Calculated properties

ordered Sn0.5Ge1.5C (P3m1, No. 156), +0.8% biaxial strain in the (0001) plane by r2SCAN meta-GGA (remark: without LO-TO splitting) → top optical phonon 656 cm⁻¹
Cu2Si (Immm, No. 71) by DFT (PBEsol) (remark: without LO-TO splitting) → top optical phonon 294 cm⁻¹
dirubidium chromium tetrachloride (Rb2CrCl4) (I4/mmm, No. 139) by r2SCAN meta-GGA (remark: without LO-TO splitting) → top optical phonon 270 cm⁻¹
Al2PAs (P3m1), +1.2% biaxial strain in the (0001) plane by PET-OMAD-S (machine-learned potential) (remark: without LO-TO splitting) → top optical phonon 402 cm⁻¹
NbAuAl (P63/mmc) by DFT-LDA (remark: without LO-TO splitting) → top optical phonon 340 cm⁻¹
CoRhMo2 (Pmmm, No. 47), +2.4% uniaxial strain along [001] by HSE06 hybrid DFT (remark: without LO-TO splitting) → top optical phonon 235 cm⁻¹
TaCs2FrO4 (I-42m, No. 121) by DFT (PBEsol) (remark: without LO-TO splitting) → top optical phonon 817 cm⁻¹
MoPt2 (Immm), +1.6% biaxial strain in the (100) plane by HISS (remark: without LO-TO splitting) → top optical phonon 178 cm⁻¹
BaCaHg2Al2 (P-3m1) by BEEF-vdW (remark: without LO-TO splitting) → top optical phonon 230 cm⁻¹
ordered Cd0.2Hg0.8Se0.8Te0.2 (I-4m2, No. 119) by DFT (PBEsol) (remark: without LO-TO splitting) → top optical phonon 177 cm⁻¹
HgMg5O6 (C2/m, No. 12) by HSE06 hybrid DFT (remark: without LO-TO splitting) → top optical phonon 593 cm⁻¹
HfSc4Mg3 (P4/mmm, No. 123) by PET-OMat-S (machine-learned potential) (remark: without LO-TO splitting) → top optical phonon 250 cm⁻¹
AgLiTe (Cmme, No. 67) by DFT (PBEsol) (remark: without LO-TO splitting) → top optical phonon 341 cm⁻¹
ordered In0.25Al0.75P0.75As0.25 (P3m1, No. 156), on the lattice of InAl3P3Sb by HSE06 hybrid DFT (remark: without LO-TO splitting) → top optical phonon 429 cm⁻¹
thorium nitride fluoride (ThNF) (R-3m, No. 166) by r2SCAN meta-GGA (remark: without LO-TO splitting) → top optical phonon 560 cm⁻¹
Al3Ga3TeSe2S3 (P31m, No. 157), -2% biaxial strain in the (0001) plane by rVV10 (remark: without LO-TO splitting) → top optical phonon 413 cm⁻¹
Ga4Sc3Si2 (P-62m, No. 189) by PET-MAD-S 1.6 (machine-learned potential) (remark: without LO-TO splitting) → top optical phonon 289 cm⁻¹
millerite (NiS) (R3m) by PET-OMAD-S (machine-learned potential) (remark: without LO-TO splitting) → top optical phonon 385 cm⁻¹ [observed: highest zone-centre phonon 370 cm⁻¹ (Raman)]
KB2SbO6 (R-3, No. 148) by r2SCAN meta-GGA (remark: without LO-TO splitting) → top optical phonon 1244 cm⁻¹
Be2Si2PBi3 (C2, No. 5) by PET-OMat-S (machine-learned potential) (remark: without LO-TO splitting) → top optical phonon 551 cm⁻¹
IrPtAl2 (Cmme) by DFT (PBEsol) (remark: without LO-TO splitting) → top optical phonon 421 cm⁻¹
Ga2ZrLuLa (I-4m2, No. 119), at 4 GPa by r2SCAN meta-GGA (remark: without LO-TO splitting) → top optical phonon 231 cm⁻¹
Pb3Mg3Se5Te (P3m1, No. 156) by DFT (PBEsol) (remark: without LO-TO splitting) → top optical phonon 286 cm⁻¹
Ta2Sr4O9 (P63/m, No. 176) by HSE06 hybrid DFT (remark: without LO-TO splitting) → top optical phonon 824 cm⁻¹